r2SCAN+rVV10 gives In2La (space group Imma) a cell volume per atom of 28.0 A^3/atom.
r2SCAN meta-GGA gives a (001)-oriented AgPtBa2 surface (space group Amm2) an adsorption energy E_ads of O at the r2SCAN level of -1.21 eV.
VASP (mBJ) predicts that GaInSb2 at +0.9% strain has a radiative coefficient B of 0.133 10⁻¹⁰ cm³/s, a common logarithm of the Auger coefficient for the direct ehh process of -26.17 cm⁶/s and an energy offset of the lowest satellite valley (X or L) of 0.371 eV.
r2SCAN meta-GGA gives LuPS (space group Pnma) a formation energy per atom of -1.70 eV/atom.
the learned potential PET-MAD (on structures that it relaxed and DFT didn't) predicts that NaCl-type lithium hydride (ion: H, by: vacancy) has a H vacancy migration barrier from a machine-learned potential of 0.61 eV and a MLIP migration energy for three-dimensional vacancy-mediated H diffusion of 0.61 eV.
r2SCAN+rVV10 predicts that Tl2HfS3 (space group P21/m) has a net spin moment of 0.00 Bohr magnetons per atom.
r2SCAN+rVV10 predicts that a (11-1)-oriented HfPbO4 surface (space group P2/c) has a surface energy γ of 1.33 J m⁻².
r2SCAN+rVV10 predicts that AgK2P (space group Cmcm) has a D_calc of 3.29 g/cm^3, an energy relative to competing phases of -45 meV/atom and an atomisation energy per atom of 2.58 eV/atom.
r2SCAN meta-GGA gives the (01-12) surface of KNi12B6 (space group R-3m) (no spin) a workfunction of 4.43 eV.
Our DFT code (LDA, rigid bands) predicts that H|Si4|CN at +1.5% strain with 8×10¹² electrons per cm² has an electric-field-induced change in Eg of -45 meV, a gate voltage of 1.02 V and a capacitive equivalent oxide thickness (CET) of 1.81 nm.
r2SCAN meta-GGA gives FePrSi3 (space group I4mm) (spin polarization neglected) a cell volume per atom of 16.6 A^3/atom.
r2SCAN meta-GGA gives In2O3: In2O3 with 4 F added and 1 O removed, in charge state −1, structure 29b94b a ΔE vs. initial structure of -0.21 eV.
r2SCAN, against HSE06's band edges gives P on S's site in K2Be3S4 (space group Ibam) a donor ionization energy ΔED from the conduction band edge of 3.13 eV, an acceptor ionization energy of the dopant of 2.00 eV and a depth of the deepest CTL from the closest band edge of 2.00 eV.
When Cu8K3S6 (C2/m) is measured, the volume is 18.72 Å³/atom (diffraction). r2SCAN meta-GGA gives Cu8K3S6 (space group C2/m) a cell volume per atom of 18.3 A^3/atom.
r2SCAN meta-GGA gives PtPbS2 (space group P4bm) (spin polarization neglected) a formation energy per atom of -0.50 eV/atom.
an optimally tuned hybrid (PBE-based) gives NaVO4H2 (space group Fdd2) a calculated smallest vertical gap minus fundamental gap at the optimally tuned hybrid level of 0.00 eV, an optimally tuned short-range exact-exchange fraction of 24.3 % and a position variance ⟨r²⟩ − ⟨r⟩² of the tuning Wannier function of 1.20 Å².
HSE06 hybrid DFT predicts that V2ScCs3O8 (space group P-3m1) has a calculated minimum direct energy gap of 4.80 eV.
r2SCAN meta-GGA gives a (001)-oriented Fe2PrSi2 surface (space group I4/mmm) (remark: on (001), nearest to Pr and Si) an activation barrier Ea for NH3(ads) dissociation calculated with the r2SCAN functional of 0.75 eV, a r2SCAN activation energy for NH3 dissociation from the gas phase of 0.02 eV, an E_ads(dissociated NH3, adjacent fragments, r2SCAN) of -0.72 eV and a DFT-r2SCAN transition-state energy for bond cleavage in NH3 of 0.02 eV.
HSE06 hybrid DFT predicts that Mg2SrH6 (space group P4/mmm) has a calculated bandgap energy of 3.76 eV.
vdW-DF3-opt2 predicts that Nb2HgTe4 (space group P3m1) has a formation energy per atom of -0.34 eV/atom.
VASP (PBEsol with hybrid band edges) gives Si, doped with 10^18 cm⁻³ Ga, grown at 900 °C a log₁₀ of the valence-band hole concentration in cm⁻³ of 17.89.
r2SCAN meta-GGA gives CaLa2Se4 (space group I-42d) a formation energy per atom of -2.33 eV/atom.
GGA-PBEsol predicts that Sn2AgPtLa (space group P4/nmm) has a D_calc of 9.84 g/cm^3 and a total density of states (TDOS) at EF of 0.38 per eV per atom.
VASP (PBE) gives a 0.7-µm-thick GaP layer doped at 1 × 10¹⁵ cm⁻³ a VBD of 30.4 V, an electron impact ionization threshold of 2.74 eV and an E-field for a hole avalanche coefficient βp of 10⁴ cm⁻¹ of 0.376 MV/cm.
GGA-PBE predicts that the F–Si(NH)–S–Si–CN dimer has an energy cost of strain and steric crowding of 1.60 eV per dimer and an ionization energy of 7.20 eV.
VASP (PBEsol with hybrid band edges) gives GaN, doped with 10^16 cm⁻³ Mg, grown at 1400 °C with anion share 0.74 an acceptor ionization energy of 0.529 eV.
r2SCAN meta-GGA gives a (112)-oriented PdAcP surface (space group I4_1md) a surface energy γ of 0.96 J m⁻².
HSE06 hybrid DFT predicts that PbCaBa (space group Pnma) has a calculated bandgap energy of 0.60 eV.
r2SCAN+rVV10 predicts that V2MoO8 (space group Pmmn) has a D_calc of 3.81 g/cm^3, an energy relative to competing phases of 30 meV/atom and an atomisation energy per atom of 5.84 eV/atom.
Our DFT code (PBEsol) predicts that HfO2: monoclinic HfO2 with 2 C and 1 N added, and 1 O removed, in charge state +1, structure 8991c7 has a ΔE vs. initial structure of -1.54 eV.
HSE (33% exact exchange) defect energies in mass action predicts that GaSb, doped with 10^20.56 cm⁻³ Zn, grown at 700 °C with anion share 0.6 and 10^−3 bar of hydrogen, annealed at 350 °C has a log₁₀(solubility/cm⁻³) of 20.54.
r2SCAN meta-GGA gives LuBe2B2C (space group I4/mmm) a net spin moment of 0.00 Bohr magnetons per atom.